Calculated properties

[DFT (r2SCAN)] In3Ni2 (#164): formation energy = -0.22 eV/atom; vs experiment: formation enthalpy = -103.6 kJ/mol (298.15 K, experimental value quoted from Schmid)
[PET-OMat-S (machine-learned potential)] InTlCu2Se4 (#82), 1 + 1 superlattice: formation energy = -0.33 eV/atom
[r2SCAN+rVV10] ordered Ba0.5Sr0.5Mg0.5Zn0.5Si (#25), 1 + 1 superlattice (remark: doubtful: it includes the strain energy of another functional's geometry): formation energy = -0.44 eV/atom
[PET-OMAD-S (machine-learned potential)] Ru3AsP (#156), 1 + 1 superlattice: formation energy = -0.27 eV/atom
[MS1] ZnFe2Si (#123) (remark: doubtful: it includes the strain energy of another functional's geometry): formation energy = -0.04 eV/atom
[MS-B86bl] Hf6CN (#149) (remark: doubtful: it includes the strain energy of another functional's geometry): formation energy = -0.68 eV/atom
[hybrid DFT (HSE06)] CoWTaTi (#216): formation energy = 0.00 eV/atom
[hybrid DFT (HSE06)] AlFe3Si2 (#123) (remark: doubtful: it includes the strain energy of another functional's geometry): formation energy = 0.01 eV/atom
[DFT (r2SCAN)] CdAg2AuSc4 (#166): formation energy = -0.46 eV/atom
[rSCAN] RuPdBaGe2 (#119): formation energy = -0.62 eV/atom
[MACE-MPA-0 (machine-learned potential)] RuWTa2Hf2 (#123), 1 + 1 superlattice: formation energy = -0.23 eV/atom
[AM05] KCsCAs2 (#12), 4 + 4 superlattice (remark: doubtful: it includes the strain energy of another functional's geometry): formation energy = 0.07 eV/atom
[DFT (PBEsol)] ordered Zr0.5Ti0.5Ir3 (#225), 1 + 1 superlattice: formation energy = -0.72 eV/atom
[DFT (LDA)] A15 Cr3Ge (remark: doubtful: it includes the strain energy of another functional's geometry): formation energy = -0.16 eV/atom
[PET-MAD-S 1.6 (machine-learned potential)] MoNbAs2 (#7), 2 + 2 superlattice: formation energy = -0.52 eV/atom
[WC] CoRhMo2 (#59) (remark: doubtful: it includes the strain energy of another functional's geometry): formation energy = -0.08 eV/atom
[DFT (PBEsol)] ordered Fe2TiSi0.5Ge0.5 (#123), 1 + 1 superlattice: formation energy = -0.69 eV/atom
[DFT (r2SCAN)] Al3CuAg2W2 (#99): formation energy = 0.28 eV/atom
[DFT (PBEsol)] RuNb5Ge2 (#115): formation energy = -0.42 eV/atom
[PBEsol+D3(BJ)] ordered Mg0.5Zn0.25Cd0.25S0.25Se0.75 (#8), 1 + 1 superlattice (remark: doubtful: it includes the strain energy of another functional's geometry): formation energy = -0.91 eV/atom
[MS1] ZnCoFeSi (#123), 1 + 1 superlattice (remark: doubtful: it includes the strain energy of another functional's geometry): formation energy = -0.21 eV/atom
[MS0] Hf3GeN (Cmcm) (remark: doubtful: it includes the strain energy of another functional's geometry): formation energy = -1.16 eV/atom
[DFT (LDA)] Ti2Ge (#140): formation energy = -0.63 eV/atom
[DFT (r2SCAN)] cadmium diarsenide (#98): formation energy = -0.15 eV/atom; vs experiment: formation enthalpy = -4.2 kcal/mol (298 K)